DFT results

## NiFe5 in Cmmm
EAM (force field) results
volume: 12 Å³ per atom

## Al2GaInN4 in Pm
PBE results
lattice constant a: 5.266 Å
lattice constant b: 3.246 Å
lattice constant c: 5.687 Å

## hexagonal tungsten monocarbide, (11-20) facet, 7.3 Å slab
PBE results
surface energy: 3.8 J/m²
experimental value: WC (P-6m2): mean surface energy 2.8 J/m²

## ZnMg3O4 in I4/mmm, (100) facet, 10.7 Å slab
PBE results
electron affinity: 2.5 eV

## GeHfSn2Si2N8 in Pm
PBEsol results
density: 5.664 g/cm³
mean distance to the nearest neighbour: 1.839 Å
lattice constant a: 8.269 Å
lattice constant b: 3.173 Å
lattice constant c: 8.294 Å
β of the conventional cell: 117.8 °

## Na6ZnSe2S2 in Cmc21
PBEsol results
energy of mixing from Na6ZnSe4 and Na6ZnS4 in the P63mc structure: 1.297 meV/atom

## epsilon-elemental iron
MEAM (force field) results
volume: 12 Å³ per atom
experimental value: Fe (Im-3m): volume 11.76 Å³/atom (298 K, diffraction)

## Ga3Al5N3As5 in Cm
HSEsol results
remark: doubtful: the step to a band edge, which was taken from another method's bands, may not hold here
calculated widest gap near the Fermi level: 0.270 eV
calculated gap between filled and empty levels: 0.270 eV

## Si2GeSn in R3m, (11-20) facet, hydrogen-terminated film, 8.1 Å thick
PBEsol results
ionization energy: 4.6 eV

## MgCd5S3Se3 in P3m1, neutral Cd vacancy (site 5 of 5), 36-atom cell
PBE results
remark: doubtful: the moment doesn't fit the electron count, so bands are partly filled on this k-mesh
net spin moment of the cell: 1.536 μB
largest spin moment on one atom: 0.204 μB

## Ni3S2 (nickel subsulphide) in R32
PBEsol results
lattice constant a: 5.637 Å
lattice constant c: 7.002 Å
density: 6.209 g/cm³
mean distance to the nearest neighbour: 2.217 Å
shortest distance between two atoms: 2.217 Å
experimental value: a = 5.746, c = 7.134 Å (heazelwoodite, rhombohedral), density 5.87 g/cm³ (hexagonal, 298 K)

## Ti2NbAl5 in Pmm2, neutral Al vacancy (site 3 of 5), under -3% of biaxial strain in the (100) plane ({100} on the underlying tetragonal axes), 32-atom cell
PBE results
density of states within about 0.4 eV of the Fermi level: 0.596 states/eV per atom

## CoReP in Pnma, (010) facet, 5.7 Å slab
PBE results
mean distance to the nearest neighbour: 2.266 Å
distance between the film's outermost nuclei: 3.966 Å
shortest distance between two atoms: 2.204 Å

## NaCl-type tin(II) selenide, (110) facet, 19.2 Å slab
PET-OMat-S (machine-learned potential) results
surface energy: 0.3 J/m²

## Na4AgCl5 in C2/m, Te substituting for Cl (site 3 of 3), 1 in 15
PBE results
net spin moment of the cell: 0.998 μB
largest spin moment on one atom: 0.274 μB

## Ge3C in P-4m2, (100) facet, 16.3 Å slab
PBE results
work function: 4.3 eV